Calculated properties

MnO in #31 | r2SCAN+U | V/N: 13.8 Å³/atom; vs measured: MnO (Fm-3m): volume 10.96 Å³/atom (diffraction)
Cs2Mn4F13 in P1 | DFT-PBE | V/N: 17.4 Å³/atom